Computed values

PBE+D3(BJ) predicts that F incorporated on the O sublattice (F$_\text{O}$) in orthorhombic SnO (stannous oxide) (space group Pmn2$_{1}$, orthorhombic) (1-in-16 replacement) has a lattice constant a of 3.316 Å, a lattice constant b of 5.631 Å, a lattice constant c of 4.001 Å, a mean distance from the doped site to its 3 nearest neighbours of 2.370 Å and a change in volume per atom of -0.167 %.

DFT-PBE gives Bi incorporated on the Si sublattice (Bi$_\text{Si}$) (next to 1 Mo, 2 Nb, 9 Si and 2 Ti) in orthorhombic TiNb$_{2}$MoSi$_{8}$ (space group C222, orthorhombic) (with 6.25% bismuth) a density of states within about 0.4 eV of the Fermi level of 0.395 states/eV per atom.

DFT-PBE gives Bi incorporated on the Zn sublattice (Bi$_\text{Zn}$) in rhombohedral MgZnSn$_{2}$O$_{6}$ (space group R3, rhombohedral) (1-in-4 replacement) a computed widest gap near the Fermi level of 1.641 eV and a computed gap between filled and empty levels of 0.000 eV.

DFT-PBEsol gives a (100) slab of tetragonal YTiGe (space group P4/nmm, tetragonal) (film thickness 6.0 Å) a mean distance to the nearest neighbour of 2.735 Å, a distance between the film's outermost nuclei of 4.019 Å and a shortest distance between two atoms of 2.608 Å.

DFT (r2SCAN) predicts that monoclinic InAl$_{7}$N$_{4}$P$_{4}$ (space group Cm, monoclinic) has a lattice constant a of 23.23 Å, a lattice constant b of 3.542 Å, a lattice constant c of 6.121 Å and a β of the conventional cell of 103.3 °.

DFT-PBE predicts that a two-dimensional crystal of trigonal HfSTe (space group P3m1, trigonal) (number of layers: 4) (remark: doubtful) has a work function of 4.53 eV.

PBE+D3(BJ) gives a two-dimensional crystal of rhombohedral CrCo$_{3}$O$_{8}$ (space group R-3m, rhombohedral) (1L) a cleavage energy of 0.31 J/m2.

r2SCAN+rVV10 gives monoclinic TiIrBr$_{6}$ (space group C2, monoclinic) a largest spin moment on one atom of 0.914 μB.

DFT-PBEsol gives monoclinic Ga$_{3}$Al$_{2}$P$_{4}$As (space group Cm, monoclinic) a bulk modulus of 83 GPa.

PET-OMat-S (machine-learned potential) gives the (100) surface of GeSiO4 (space group Cmmm) (6.1 Å film) a surface energy of 0.78 J/m2.

DFT-PBE predicts that a neutral C vacancy (V$_\text{C}$) (next to 1 Si and 3 Ta) in hexagonal TaSiC$_{2}$ (space group P6$_{3}$mc, hexagonal) (supercell of 32 atoms) has a density of states within about 0.4 eV of the Fermi level of 0.353 states/eV per atom.

DFT-PBE gives monoclinic Ge$_{2}$BiSbTe$_{5}$ (space group Cm, monoclinic) an energy of formation of -0.09 eV/atom.

DFT-PBE gives HgCdS2 (space group Cm) a lattice constant a of 15.57 Å, a lattice constant b of 4.221 Å and a lattice constant c of 10.02 Å.

HSE06@PBE predicts that a neutral F interstitial (F$_\text{i}$) in tetragonal KAuF$_{4}$ (potassium tetrafluoroaurate(III)) (space group I4/mcm, tetragonal) (supercell of 24 atoms) has a computed gap between filled and empty levels of 2.295 eV, a net spin moment of the cell of 1 μB and a largest spin moment on one atom of 0.370 μB.

DFT-PBEsol gives Sb incorporated on the Si sublattice (Sb$_\text{Si}$) (site 1 of 5) in monoclinic SnSi$_{5}$Ge$_{5}$C (space group Pm, monoclinic) (1-in-10 replacement) a substitution energy of -0.25 eV.

SevenNet-0 (machine-learned potential) gives N incorporated on the O sublattice (N$_\text{O}$) (site 1 of 3) in tetragonal BaSrTa$_{2}$O$_{6}$ (space group P4/mmm, tetragonal) (1-in-24 replacement) a substitution energy of 1.86 eV.

DFT-PBE gives the (10-10) surface of Ni2Ge3 (space group P-3m1) (7.0 Å film) a density of states within about 0.2 eV of the Fermi level of 0.569 states/eV per atom.

PBE+D3(BJ) predicts that La incorporated on the Zr sublattice (La$_\text{Zr}$) in monoclinic ZrTiSe$_{4}$ (space group P2/m, monoclinic) (doped at 1 in 4, biaxially strained by +2.4% in the (100) plane) has a density of states within about 0.4 eV of the Fermi level of 0.229 states/eV per atom.

HSE06@PBE gives a (110) slab of zinc-blende gallium(III) phosphide (space group F-43m, cubic) (film thickness 11.5 Å) a computed band gap of 1.79 eV. As measured, GaP (F-43m) has a band gap of 2.25 eV (p-type).

DFT (r2SCAN) predicts that a (100) slab of monoclinic AlTaO$_{4}$ (aluminium tantalate) (space group C2/m, monoclinic) (film thickness 17.4 Å) has an ionization energy of 7.86 eV.

PET-OMAD-S (machine-learned potential) predicts that a (110) slab of tetragonal LaNiSi (space group I4$_{1}$md, tetragonal) (film thickness 7.4 Å) has a surface energy of 0.99 J/m2.

DFT (LDA) predicts that hexagonal CoSe (cobalt monoselenide) (space group P6$_{3}$/mmc, hexagonal) (remark: doubtful: it includes the strain energy of another functional's geometry) has an energy of formation of -0.25 eV/atom. Measurements on it find a formation enthalpy of -14.6 kcal/mol (298 K).

DFT-PBE predicts that half-Heusler ScAuSn (space group F-43m) has a volume of 23.0 Å³/atom. When it is measured, the volume is 22.04 Å³/atom (diffraction).

DFT-PBE gives rhombohedral BaSrTi$_{2}$O$_{6}$ (BST 50/50) (space group R3m, rhombohedral) a volume of 12.8 Å³/atom.

r2SCAN+D4 gives a (110) slab of CuAu-type NaBi (film thickness 14.4 Å) (remark: doubtful: it includes the strain energy of another functional's geometry) a surface energy of 0.35 J/m2.

PET-OMat-S (machine-learned potential) predicts that trigonal TaVNbN$_{3}$ (space group P3, trigonal) has a transverse speed of sound in a polycrystal of 4.089 km/s and an elastic Debye temperature of 609.7 K.

DFT-PBE gives W3Mo (space group Cmmm) a density of states within about 0.4 eV of the Fermi level of 0.524 states/eV per atom.

PBE+D3(BJ) gives a (110) slab of diamond (carbon) (hydrogen-terminated film, 3.8 Å thick) an electron affinity of 1.11 eV.

LDA+U gives vanadium incorporated on the Cr sublattice in orthorhombic CrO$_{3}$ (chromium(VI) oxide) (space group Ama2, orthorhombic) (with 25% vanadium) a net spin moment of the cell of 1 μB and a largest spin moment on one atom of 0.339 μB.

DFT-PBE predicts that Pb3Sn2SeSTe3 (space group C2) (remark: doubtful: it includes the strain energy of another functional's geometry) has an energy of formation of -0.37 eV/atom.

DFT (LDA) gives a (10-11) slab of hexagonal Mg$_{3}$Cd (space group P6$_{3}$/mmc, hexagonal) (film thickness 3.7 Å) a work function of 3.62 eV.

DFT-PBE predicts that orthorhombic CsI$_{3}$ (caesium triiodide) (space group Pnma, orthorhombic) has a computed band gap of 1.80 eV. When it is measured, the band gap is 1.79 eV (single crystal).